YMn2Si2 (space group No. 139) was studied in PET-OMat-S (machine-learned potential), where its atomic volume equals 15.6 Å3/atom.
An ultrathin sheet of SiBiTe3 was studied in optB86b-vdW, where its conduction band minimum below the vacuum level equals 4.14 eV.
The (110) surface of SrLa5In4 (space group P4/mmm) (11.0 Å film) was studied in r2SCAN+D3(BJ)-ATM+SOC, where its mean density of states in a window of roughly ±0.2 eV centred on E_F equals 1.064 states/eV per atom.
SrCuO4(001) (space group No. 2) (6.1 Å film) was studied in r2SCAN+D3(BJ), where its work function Φ equals 5.06 eV.
ZnHfN2(11-20) (space group No. 156) (4.8 Å film) was studied in vdW-DF2 (remark: doubtful: it includes the strain energy of another functional's geometry), where its specific surface energy equals 1.61 J m⁻².
Within DFT-PBEsol, a neutral V_Sn center (next to 6 Te) in Sn3Ge3STe5 (space group No. 1) (24-atom cell, from the pure elements) is found to have a formation energy of 0.73 eV.
CoS2O6F2 (space group No. 147) was studied in CAM-B3LYP, where its calculated largest eigenvalue gap in the neighborhood of the Fermi level equals 8.343 eV, its calculated E_gap (HOMO-LUMO) equals 8.343 eV and its maximum local spin moment equals 2.730 μB.
Within hybrid DFT (HSE06), a neutral V_H center in NaCaIrH6 (space group No. 216) (72-atom cell, from the pure elements) (remark: doubtful: it includes the strain energy of another functional's geometry) is found to have a formation energy of 1.70 eV.
An ultrathin sheet of PbSnSe2 (space group No. 160) (3 layers) was studied in hybrid DFT (HSE06) (remark: doubtful), where its work function Φ equals 5.62 eV.
Within DFT (r2SCAN), the (010) surface of RhAsTe (space group P21/c) (9.3 Å film) is found to have an average nearest-neighbor distance ⟨d_NN⟩ of 2.468 Å, a slab thickness between the outermost nuclei of 7.948 Å and a minimum distance between any two atoms of 2.365 Å.
Within DFT (r2SCAN), trigonal BaSi2 (space group P-3m1) is found to have a K_0 of 54 GPa. Measurements on BaSi2 (Pnma) find a bulk modulus of 27.9 GPa.
Within GAM, a (100) film of BaPt2Zn4 (about 8 Å thick (on the ordered crystal's own axes), with Cd for the outermost Zn) is found to have a mean density of states in a window of roughly ±0.2 eV centred on E_F of 0.363 states/eV per atom.
Zr4Zn2S(010) (space group No. 12) (9.4 Å film) was studied in DFT (r2SCAN), where its specific surface energy equals 1.79 J m⁻².
Within rVV10, an ultrathin sheet of HfZrV2S8 (space group No. 12) (1 layer) is found to have a formation enthalpy of -1.18 eV atom⁻¹.
Within r2SCAN+SOC, a neutral Pd_Sn center (site 5 of 5) in PdAu2Cu4Sn5 (space group No. 156) (36-atom cell, from the pure elements) (remark: doubtful: it includes the strain energy of another functional's geometry) is found to have a formation energy of 0.13 eV.
A neutral Sn vacancy in CdSnGeO5 (space group C2/c) (32-atom cell) was studied in hybrid DFT (HSE06) (remark: doubtful), where its calculated largest eigenvalue gap in the neighborhood of the Fermi level equals 1.488 eV.
Within N12, Mg substituting for Zn (site 2 of 4) in Hg2Zn4S3Se3 (space group P1) (1 in 8) is found to have a calculated largest eigenvalue gap in the neighborhood of the Fermi level of 0.655 eV and a calculated E_gap (HOMO-LUMO) of 0.655 eV.
Au5Ag6Cu (space group No. 71) was studied in DFT-PBEsol (remark: without LO-TO splitting), where its highest Γ-point phonon frequency equals 169 cm^-1.
Within PBEsol+SOC, the (100) surface of UCoP2 (space group P4/nmm) (3.6 Å film) is found to have a work function Φ of 4.42 eV.
The (11-20) surface of NaLiCuF6 (space group P312) (10.1 Å film) was studied in hybrid DFT (HSE06), where its magnetic moment equals 0.22 μB/atom.
La5Ag4Cu(110) (space group No. 123) (7.8 Å film) was studied in hybrid DFT (HSE06), where its work function Φ equals 2.94 eV.
Within hybrid DFT (HSE06), MnSnSe4 (space group P-1) is found to have a calculated band gap of 0.00 eV.
Within DFT (r2SCAN), a (100) film of CaZn2GaSi (about 8 Å thick (on the ordered crystal's own axes), with La for the outermost Ca) (remark: doubtful) is found to have a mean density of states in a window of roughly ±0.2 eV centred on E_F of 0.209 states/eV per atom.
A Mg_Cu center in Ba3Cu2Fe2O5Se2 (space group No. 69) (1 in 4) was studied in DFT (r2SCAN) (remark: not the ground state), where its mean density of states in a window of roughly ±0.4 eV centred on E_F equals 0.175 states/eV per atom, its spin polarization around the Fermi energy equals -77.50 %, its total spin moment m_s of the cell equals 18.87 μB and its maximum local spin moment equals 3.784 μB.